Computed values

| compound | space group | case | measured | functional | mean atomic volume [A^3/atom] |
|---|---|---|---|---|---|
| α-palladous chloride | - | - | volume 23.33 Å³/atom (diffraction) | HSE06+D3 | 22.7 |
| dicalcium nitride hydride | Fd-3m, No. 227 | - | volume 16.28 Å³/atom (293 K, diffraction) | DFT-r2SCAN | 15.9 |
| BeCo<sub>4</sub>Fe<sub>3</sub> | Im-3m, No. 229 | - | - | DFT-PBE | 10.9 |
| BiYTeSe<sub>2</sub> | R3m, No. 160 | - | - | r2SCAN+rVV10 | 30.2 |
| Rh<sub>4</sub>Cs<sub>3</sub>P<sub>4</sub> | P4mm, No. 99 | - | - | r2SCAN+rVV10 | 34.1 |
| V<sub>2</sub>OF<sub>5</sub> | P1, No. 1 | - | - | r2SCAN+rVV10 | 11.9 |
| Na<sub>2</sub>BaC<sub>2</sub>O<sub>6</sub> | R-3, No. 148 | - | - | r2SCAN+rVV10 | 13.5 |
| MnTiGe | P-62m, No. 189 | nonmagnetic calculation | - | DFT-r2SCAN | 13.6 |
| PtICl | Pc, No. 7 | - | - | r2SCAN+rVV10 | 26.9 |
| Na<sub>2</sub>SiB<sub>3</sub> | R-3m, No. 166 | - | - | DFT-r2SCAN | 14.7 |
| PdLi | P-6m2, No. 187 | - | volume 13.70 Å³/atom (diffraction) | DFT-r2SCAN | 13.7 |
| MnWO3F3 | #1 | - | - | r2SCAN+U | 13.1 |
| TiPbNa<sub>2</sub>O<sub>4</sub> | P4/nmm, No. 129 | - | - | DFT-r2SCAN | 15.8 |
| AuFeBa<sub>2</sub>O<sub>6</sub> | Fm-3m, No. 225 | - | - | r2SCAN+U | 13.2 |
| Li<sub>3</sub>AsF<sub>6</sub> | P1, No. 1 | - | - | DFT-r2SCAN | 11.0 |
| AgAuTe2 | I-42d | - | - | r2SCAN+rVV10 | 23.8 |
| lutetium orthoarsenate | I4<sub>1</sub>/amd, No. 141 | - | volume 12.53 Å³/atom (diffraction) | DFT-r2SCAN | 12.7 |
| NaCsS | P6<sub>3</sub>/mmc, No. 194 | - | NaCsS (P4/nmm): volume 30.43 Å³/atom (diffraction) | DFT-r2SCAN | 32.3 |
| MnSrOF<sub>4</sub> | P2<sub>1</sub>/m, No. 11 | - | - | r2SCAN+U | 12.2 |
| YEuNaF<sub>6</sub> | P3, No. 143 | - | - | DFT-r2SCAN | 13.0 |
| Sn<sub>4</sub>Au<sub>3</sub>Cs<sub>7</sub> | P-43m, No. 215 | - | - | DFT-PBE | 55.4 |
| Co<sub>4</sub>Mn<sub>3</sub> | R-3, No. 148 | - | - | DFT-r2SCAN | 11.5 |
| Ti<sub>3</sub>MgLi<sub>2</sub>O<sub>8</sub> | R-3m, No. 166 | - | - | r2SCAN+U | 10.6 |
| LiMnFeO3 | Cc | - | - | r2SCAN+U | 11.8 |
| FeMnF<sub>8</sub> | Imm2, No. 44 | - | - | r2SCAN+U | 11.6 |
| ZrTi2Al | Cmcm | - | - | DFT-PBE | 18.2 |
| Tl<sub>3</sub>RbBr<sub>4</sub> | Pm-3m, No. 221 | nonmagnetic calculation | - | r2SCAN+rVV10 | 36.8 |
| Th<sub>2</sub>PbO<sub>5</sub> | C2/m, No. 12 | - | - | r2SCAN+rVV10 | 16.2 |
| MnCoP8 | C2 | - | - | r2SCAN+rVV10 | 14.6 |
| CsTlWO4 | Pnma | - | - | HSEsol | 21.7 |
| Cu<sub>2</sub>SrS<sub>2</sub> | C2/m, No. 12 | - | - | DFT-r2SCAN | 23.4 |
| Fr<sub>2</sub>TeAt<sub>6</sub> | P-3m1, No. 164 | - | - | r2SCAN+rVV10 | 48.5 |